## Pr2Er3Se6 [C2/m, monoclinic]
r²SCAN+rVV10 results
atomic volume: 26 Å^3/atom

## Bi3SbSe6 [P21/m]
r²SCAN+rVV10 results
theoretical density: 7.20 g/cm³
E_hull (compound itself excluded from the hull): 9 meV per atom
cohesive energy: 3.06 eV/atom

## YHfF7 [P21, monoclinic]
r²SCAN0 results
net magnetic moment μ: 0.0 μB/atom

## CsSbS2 [P21/c], (100) surface
r²SCAN+rVV10 results
specific surface energy: 0.2 J m⁻²

## Y3CBi [Cmmm, orthorhombic]
rev-vdW-DF2 results
theoretical density: 6.77 g/cm³
E_hull (compound itself excluded from the hull): -14 meV per atom
density of states at the Fermi level: 0.52 per eV per atom

## GaO [Imm2]
r2SCAN meta-GGA results
theoretical density: 4.65 g/cm³
E_hull (compound itself excluded from the hull): 37 meV per atom
cohesive energy: 4.57 eV/atom

## indium mononitride [F-43m, cubic]
r²SCAN, quasi-harmonic to first order results
αV/3 at 300 K (r2SCAN): 3.8 ppm/K
mean αL (r²SCAN, 300–1000 K): 5.14 ppm/K
Grüneisen γ (300 K, r²SCAN): 0.76
(∂P/∂T)_V at 300 K (r2SCAN): 1.58 MPa/K
lab value: InN (wurtzite, P63mc): linear thermal expansion coefficient = 3.8 10⁻⁶/K (298 K)

## Pt3S2 [R32, rhombohedral]
r2SCAN meta-GGA results
ωp,min over all directions: 3.11 eV
highest Drude plasma frequency along any direction: 3.46 eV
√⟨v_F²⟩: 4.07 10⁵ m/s
resistivity–MFP product: 21.7 10⁻¹⁶ Ω m²
ρλ along the best axis: 18.8 10⁻¹⁶ Ω m²
ρλ along the worst axis: 23.6 10⁻¹⁶ Ω m²

## Sr6HfO8 [Fm-3m, cubic]
r2SCAN meta-GGA results
ΔEf: -3.2 eV/atom

## Cu3Mg2SbO6 [R-3c, rhombohedral]
Kwant, on bands from HSE06 with spin-orbit coupling results
remark: or less
J_peak (forward tunnelling): -6 log₁₀ of A/cm²

## In4SbS8 [F-43m, cubic]
r²SCAN, from the Fermi surface results
average unscreened plasma frequency: 2.05 eV

## cubic Laves phase lanthanum dialuminide
linear response in r²SCAN results
EPC constant λ: 0.63

## PrGa [Cmcm]
r2SCAN meta-GGA results
ΔEf: -0.7 eV/atom

## Cu8Ge(100) slab [I4/mmm, tetragonal]
r2SCAN meta-GGA results
vacuum work function: 4.7 eV

## BaAlF5 [P212121]
r2SCAN meta-GGA results
theoretical density: 4.59 g/cm³
E_hull (compound itself excluded from the hull): -6 meV per atom
cohesive energy: 5.50 eV/atom
lab value: density = 4.53 g/cm³ (α, orthorhombic, powder)

## elemental manganese(211) slab [Im-3m, cubic]
r2SCAN meta-GGA results
vacuum work function: 4.0 eV
lab value: Mn (bcc): work function = 4.1 eV

## Sc4SbTe4 [C2/m]
r²SCAN+rVV10 results
net magnetic moment μ: 0.0 μB/atom

## Cs5Ga3Se7 [C2/m]
r²SCAN+rVV10 results
atomic volume: 35 Å^3/atom
lab value: volume = 35.97 Å³/atom (diffraction)

## orthorhombic zinc silicon nitride
AMSET (on r²SCAN's bands) results
electron mobility in the photodiode: 348.5 cm²/(V s)
mobility μp of holes in the photodiode material: 40.2 cm²/(V s)

## Ba3Au2O [Cmcm, orthorhombic]
r²SCAN+rVV10 results
ΔEf: -1.4 eV/atom

## ordered Mg0.75Zn0.25Se [P-43m, cubic]
r²SCAN+rVV10 results
elastic shear modulus: 19 GPa
Young's modulus: 52 GPa

## Zr3Cu2O [P4132, cubic]
r²SCAN+rVV10 results
atomic volume: 15 Å^3/atom

## YInTe3 [R3m, rhombohedral]
r²SCAN+rVV10 results
theoretical smallest direct band-gap energy Eg,dir: 0.84 eV

## Sc4Bi3 [I-43d, cubic]
r²SCAN+rVV10 results
atomic volume: 25 Å^3/atom